Computed values

GFN1-xTB (tight binding) predicts that ω-Ti (remark: without LO-TO splitting) has a highest optical phonon frequency at Γ of 281 cm⁻¹. PBEsol gives Ru<sub>2</sub>AsS [Pmm2] (at 10 GPa) a mean atomic volume of 14.4 Å³ per atom. r2SCAN gives anti-rutile Ti<sub>2</sub>N ((001) in-plane biaxial strain of -1.6%) a mean atomic volume of 12.0 Å³ per atom. Measurements on unstrained Ti2N (P42/mnm) find a volume of 12.37 Å³/atom (diffraction). SevenNet-0 (machine-learned potential) gives ordered Ca<sub>0.5</sub>Sr<sub>0.5</sub>SnO<sub>3</sub> [P4/mmm] a formation energy per atom of -2.17 eV atom⁻¹. LDA gives Sn2SrCaHf4O12 [I4/mmm] a mass per unit volume of 7.794 g/cc, an average nearest-neighbour interatomic distance of 2.158 Å, a unit-cell edge length a of 5.773 Å, a length of lattice vector c of 16.25 Å and an average Hf-site bond length (6 nearest neighbors) of 2.042 Å. HSE06@PBE gives ordered In<sub>0.5</sub>Al<sub>0.25</sub>Ga<sub>0.25</sub>S<sub>0.25</sub>Se<sub>0.75</sub> [P3m1] (+1.6% strain applied along the [1-100] axis) a calculated min. direct gap of 1.189 eV. r2SCAN gives InAl<sub>2</sub>N<sub>3</sub> (indium aluminum nitride) [Cmc2<sub>1</sub>] ((001) in-plane biaxial strain of +1%) a maximum first-shell N–neighbour separation r<sub>max</sub> of 1.905 Å and a lattice strain perpendicular to the (001) planes of -0.621 %. PBEsol+D3 predicts that gamma-Ge<sub>3</sub>N<sub>4</sub> (remark: doubtful: it includes the strain energy of another functional's geometry) has a formation energy per atom of -0.28 eV atom⁻¹. In experiments on Ge3N4 (phase not stated), the formation enthalpy is -63 kJ/mol. PBE+rVV10L predicts that Pd<sub>4</sub>GeTi [P-6m2] (remark: doubtful: it includes the strain energy of another functional's geometry) has a formation energy per atom of -0.45 eV atom⁻¹. PET-MAD-S 1.6 (machine-learned potential) predicts that Ta2S5 [P2/m] (at 3 GPa) has a mean atomic volume of 23.4 Å³ per atom. SevenNet-l3i5+D3(BJ) (machine-learned potential) gives ordered Cd<sub>0.25</sub>Zn<sub>0.75</sub>O [Amm2] (+4.5% biaxial strain parallel to (001), zero out-of-plane strain) a strain energy E<sub>s</sub> of 39.79 meV per atom and a half-trace of the in-plane stress tensor (compression negative) of 9.788 GPa. PBEsol predicts that Au<sub>3</sub>Pd<sub>5</sub>Sn<sub>8</sub> intermetallic [Pm] (constrained to the Au<sub>3</sub>Cu<sub>5</sub>Sn<sub>8</sub> lattice) has an average nearest-neighbour interatomic distance of 2.643 Å and an average Pd-site bond length (8 nearest neighbors) of 2.692 Å. PBE predicts that Pb2SSe [R-3m] has a calculated min. direct gap of 0.271 eV. Experiment gives PbS0.5Se0.5 (alloy, Fm-3m) a band gap of 0.33 eV (300 K). PBE+D3 gives wurtzite-derived ZnSiN<sub>2</sub> (uniaxial ε_[001] = -3%, ε<sub>⊥</sub> = 0) a calculated min. direct gap of 4.085 eV. vdW-DF-cx predicts that ordered Ti<sub>0.2</sub>Zr<sub>0.8</sub>N [Immm] has a DOS within ~0.2 eV of E<sub>F</sub> of 0.355 states/eV per atom. WC gives TlGaSeTe [P4/mbm] (remark: doubtful: it includes the strain energy of another functional's geometry) a formation energy per atom of -0.40 eV atom⁻¹. optB88-vdW predicts that Hf<sub>3</sub>Nb<sub>3</sub>C<sub>4</sub> (hafnium niobium carbide) [P3m1] (at 7.5 GPa) has a DOS within ~0.2 eV of E<sub>F</sub> of 0.497 states/eV per atom. PBE gives VMo<sub>4</sub> intermetallic [Fmmm] (-1.5% strain applied along the [100] axis) a maximum first-shell Mo–neighbour separation r<sub>max</sub> of 3.169 Å and a mean strain normal to the load axis of 0.385 %. r2SCAN+rVV10 gives ReMoS<sub>4</sub> (rhenium molybdenum sulfide) [P-3m1] (remark: doubtful: it includes the strain energy of another functional's geometry) a formation energy per atom of -0.71 eV atom⁻¹. PBE gives ordered Mo<sub>0.5</sub>W<sub>0.5</sub>O<sub>3</sub> [P4/mmm] ((001) in-plane biaxial strain of +1%) a lowest q = 0 optical phonon frequency ν<sub>opt</sub> (minus sign if imaginary) of -409.6 cm⁻¹. PET-OMAD-S (machine-learned potential) predicts that B2 RuSc [Pm-3m] has a mean atomic volume of 15.8 Å³ per atom. Experiment gives it a volume of 16.43 Å³/atom (diffraction). PBE gives InAlPAs [R3m] a mean atomic volume of 24.9 Å³ per atom. PET-OMAD-S (machine-learned potential) predicts that ordered Si<sub>0.5</sub>Ge<sub>0.5</sub> [Pmma] ((100) in-plane biaxial strain of -1%) has a strain energy E<sub>s</sub> of 2.229 meV per atom and a half-trace of the in-plane stress tensor (compression negative) of -1.665 GPa. PBEsol gives Ru<sub>2</sub>FeSn intermetallic [Fm-3m] a mean atomic volume of 14.5 Å³ per atom. When Ru2FeSn (Fm-3m) is measured, the volume is 14.91 Å³/atom (diffraction).